BiSbTe3, Pb-on-Sb substitution in a sheet, sublattice concentration 1/4; PW91; work function 5.22 eV
rock salt calcium selenide, neutral Li interstitial, calculated in a cell of 32 atoms; LAK (remark: doubtful); net spin moment of the cell 0.328 μB; largest spin moment on one atom 0.012 μB
HgCd2S2Se [P3m1]; MACE-MPA-0 (machine-learned potential); volume 27.9 Å³/atom
Ga2TeSe, sheet; HSE03 (remark: doubtful); electron affinity 4.15 eV
FeLiP(1 0 0) [P4/nmm, tetragonal], 5.5 Å thick layer; LDA (remark: doubtful: it includes the strain energy of another functional's geometry); surface energy 1.97 J/m2
ordered Si0.5Ge0.5 [Cm, monoclinic], neutral antisite Si on the Ge sublattice (site 4 of 6), 36-atom supercell, Si-rich conditions; revPBE (remark: doubtful: it includes the strain energy of another functional's geometry); defect formation energy -0.03 eV
L10 iron palladium; PBE; density of states within about 0.2 eV of the Fermi level 0.690 states/eV per atom; mean Fermi velocity 4.634 10⁵ m/s; spin polarisation near the Fermi level -61.87 %; largest spin moment on one atom 2.963 μB; vs lab value: ordered moment = 3.01 μB (for Fe, extrapolated from room temperature to 0 K, by neutron diffraction)
In2TeSe [R3m], sheet, 2 layers; PBEsol+D3(BJ) (remark: doubtful); electron affinity 4.35 eV
AlCoRhTi [P4mm, tetragonal]; PBEsol; lowest optical phonon at the zone centre (negative if imaginary) 162.8 cm⁻¹
ordered Hf0.5Ti0.5N [P4/mmm, tetragonal]; PBE; lattice constant a 3.127 Å; lattice constant c 4.404 Å
ordered In0.5Ga0.5Se0.5Te0.5 [P3m1, trigonal], freestanding sheet, 1-layer; PBE+D3(BJ); hole mass (harmonic mean over directions) 3.062 m_e
ordered W0.5Mo0.5Te2 [P-6m2, hexagonal], vanadium-on-W substitution, sublattice concentration 1/4; rev-vdW-DF2; lattice constant a 3.544 Å; lattice constant c 13.94 Å; mean distance from the doped site to its 6 nearest neighbours 2.691 Å; change in volume per atom -0.595 %